DFT results

With PBE, we obtain for the (100) surface of orthorhombic MnP (space group Pnma) (10.4 Å film) a total magnetic moment per atom of 0.94 μB per atom.
Calculations on the orthorhombic perovskite magnesium metagermanate(001) surface (9.9 Å thin film) with WC yield an ionization energy of 6.79 eV.
Calculations on monoclinic Ta2W2Mo2As5P (space group Cm) with r2SCAN (remark: doubtful: it includes the strain energy of another functional's geometry) yield an excess enthalpy over a mechanical mixture of Amm2 TaWMoP3 and Amm2 TaWMoAs3 of 9.475 meV atom⁻¹.
With PBE, we obtain for Sc4Al3Cu (space group Im-3m) a mass density of 3.534 g cm⁻³, an average distance from each atom to its closest neighbor of 2.914 Å, an a of 6.730 Å, a mean separation ⟨d⟩ between copper and its 8 closest neighbors of 2.914 Å and a mean separation ⟨d⟩ between aluminum and its 8 closest neighbors of 2.914 Å.
Calculations on the (101) surface of tetragonal BaFe2As2 (space group I4/mmm) (3.7 Å film) with PBEsol yield an average distance from each atom to its closest neighbor of 2.505 Å, a slab thickness between the outermost nuclei of 2.807 Å and a shortest interatomic contact of 2.308 Å.
Calculations on a neutral Sn antisite on the S site (Sn_S) (next to 3 Sn) in trigonal HfSnS2Se2 (space group P3m1) (simulation box of 24 atoms) with HSEsol yield a calculated HOMO-LUMO energy gap ΔE_HL of 0.000 eV.
With PET-OMAD-S (machine-learned potential), we obtain for a Zr-for-La substitution (Zr_La) in cubic lanthanum hexaboride (space group Pm-3m) (sublattice concentration 1/4) a ΔE_sub of 1.28 eV.
Calculations on the B1 germanium carbide(001) surface (19.5 Å thin film) with PBEsol yield a surface energy per unit area of 0.88 J/m2.
Calculations on a neutral H interstitial (H_i) in trigonal Hf6O (space group P-31c) (simulation box of 42 atoms) with PBEsol yield a D(E) averaged from about 0.4 eV below to about 0.4 eV above E_F of 0.608 states/eV per atom.
With MACE-MPA-0 (machine-learned potential), we obtain for a neutral Se antisite on the S site (Se_S) (site 7 of 7) in trigonal Ta2W2S7Se (space group P3m1) (36-atom supercell, referenced to the pure elements) (remark: doubtful: it includes the strain energy of another functional's geometry) an E_form of 0.39 eV.
Calculations on the tetragonal Sr2HfTiO6(100) surface (space group I4/m) (5.6 Å thin film) with PBE (remark: doubtful: it includes the strain energy of another functional's geometry) yield a surface energy per unit area of 1.02 J/m2.
Measurements on MgSiO3 (enstatite, Pbca) find a band gap of 8.8 eV (300 K, normal-incidence specular reflectance). With HSEsol, we obtain for monoclinic magnesium metasilicate (space group C2/m) a calculated maximum bandgap in the neighbourhood of the Fermi energy of 6.428 eV and a calculated HOMO-LUMO energy gap ΔE_HL of 6.428 eV.
Calculations on a neutral missing Ti atom (v_Ti) in a sheet of SnMgTiTe4 (28-atom supercell, referenced to the pure elements) with WC (remark: doubtful: it includes the strain energy of another functional's geometry) yield an E_form of 1.73 eV.
Calculations on a Ge-for-Sb substitution (Ge_Sb) in trigonal In3As2Sb (space group P3m1) (sublattice concentration 1/4) with PBEsol yield a ΔE_sub of 0.52 eV.
As measured, CdSe (P63mc) has a volume of 28.05 Å³/atom (diffraction). With PET-MAD-S 1.6 (machine-learned potential), we obtain for wurtzite CdSe (space group P63mc) an atomic volume of 28.8 Å³ per atom.
Calculations on tetragonal Si3C2Ge (space group I-4m2) with PBEsol (remark: without LO-TO splitting) yield a highest phonon wavenumber at q = 0 (without LO–TO splitting) of 745 cm^-1.